DFT results

| Formula | Symmetry | experiment | Theory | Result |
|---|---|---|---|---|
| trigonal stannic sulfide | P-3m1 | smallest direct gap 2.88 eV (optical measurement), band gap 2.3 eV (hexagonal), density 4.5 g/cm³ (berndtite, synthetic) | HSE06 | calculated Eg (direct) 2.78 eV; bandgap calculated with spin–orbit coupling (SOC) 2.50 eV; density ρ 3.81 g/cm³; E_hull (compound itself excluded from the hull) -75 meV/atom |
| tetragonal BiZn2BF4 | I-4 | - | HSE06 | calculated Eg (direct) 2.32 eV; density ρ 4.16 g/cm³ |
| triclinic Fe4WO9 | P-1 | - | r2SCAN+U | calculated Eg (direct) 1.99 eV |
| triclinic Cu3AgP8 | P1 | - | r2SCAN | calculated Eg (direct) 1.04 eV |
| hexagonal tungsten(IV) selenide | P-6m2 | WSe2 (P63/mmc): smallest direct gap 1.62 eV (300 K, piezoreflectance) | r2SCAN+rVV10 | calculated Eg (direct) 1.63 eV |
| GaAlSb2 | P-4m2 | - | HSEsol | calculated Eg (direct) 1.24 eV; bandgap calculated with spin–orbit coupling (SOC) 0.82 eV; density ρ 4.97 g/cm³; E_hull (compound itself excluded from the hull) 4 meV/atom |
| triclinic (NO)(SO2)(BF4) | P1 | - | HSE06 | calculated Eg (direct) 3.57 eV |
| orthorhombic RuBeSi | Fdd2 | - | HSE06 | calculated Eg (direct) 2.01 eV |
| ZnGa2SnAs4 | I-4 | - | HSE06 | calculated Eg (direct) 0.95 eV |
| orthorhombic Sr2CaP2 | Cmc2_1 | - | HSE06 | calculated Eg (direct) 2.11 eV |
| rhombohedral NaGaGeSi2As2 | R3m | - | HSE06 | calculated Eg (direct) 0.38 eV |
| rhombohedral Ir4Ge3Sb6Te3 | R-3 | - | HSE06 | calculated Eg (direct) 0.98 eV |